Simulation summary

With optB88-vdW, we obtain for trigonal PtTe$_2$ [P$\bar{3}$m1] an elastic constant C$_{33}$ of 39.79 GPa, an elastic constant C$_{44}$ of 23.43 GPa, a Hill-averaged Poisson ratio of 0.256, a polycrystalline longitudinal sound velocity of 3.049 km/s, a transverse wave speed c$_T$ in a polycrystalline solid of 1.746 km/s and a Debye temperature from elastic constants of 192.5 K. Calculations on rhombohedral ordered SnS$_{1.75}$Se$_{0.25}$ [R3m] (biaxial ε$_∥$ = -0.8%, (10$\bar{1}$0) plane) with PET-MAD-S 1.6 (machine-learned potential) yield a volume of 23.7 Å³/atom. With DFT (PBEsol), we obtain for tetragonal N$_3$TiW$_2$ [I4/mmm] a ΔH$_f$ of -0.64 eV per atom. Calculations on monoclinic ordered KSn$_{0.5}$Ge$_{0.5}$Cl$_3$ [Pm] (biaxial ε$_∥$ = -0.75%, (100) plane) with HSE06@PBE yield a calculated band gap E$_g$ of 3.88 eV. With optB88-vdW, we obtain for orthorhombic Br$_3$ClCs$_2$Pd [Amm2] a volume of 40.3 Å³/atom. Calculations on Na2CO3 [C2/m] (+2.4% biaxial strain in the (100) plane) with MACE-MPA-0 (machine-learned potential) yield a volume of 12.7 Å³/atom. Experimentally, unstrained Na2CO3 (C2/m) has a volume of 11.52 Å³/atom (diffraction). Calculations on hexagonal CuLaNi$_4$ [P$\bar{6}$m2] with DFT (PBEsol) yield a net magnetic moment μ of 0.09 μ_B/atom. With DFT (PBE), we obtain for tetragonal GaIn$_2$P$_2$Sb [I4mm] (remark: doubtful) a density of states within about 0.2 eV of the Fermi energy of 0.544 states/eV per atom. Calculations on orthorhombic AlB$_3$P$_4$ [Imm2] with rev-vdW-DF2 (remark: doubtful) yield a density of states within about 0.2 eV of the Fermi energy of 0.045 states/eV per atom. Calculations on cubic Cl$_6$CuK$_2$Pb [Fm$\bar{3}$m] with DFT (PBEsol) (remark: doubtful) yield a density of states within about 0.2 eV of the Fermi energy of 0.175 states/eV per atom. With PBE0@PBE, we obtain for orthorhombic HfO$_4$Si [Cmmm] (at a pressure of 1.5 GPa) a calculated lowest direct band-gap energy E$_{dir}$ of 4.516 eV. Calculations on orthorhombic BFe [Cmcm] with DFT-LDA yield a net magnetic moment μ of 0.53 μ_B/atom. In experiments on BFe (Pnma), the net moment is 0.55 μB/atom (from magnetic isotherms, on a polycrystal).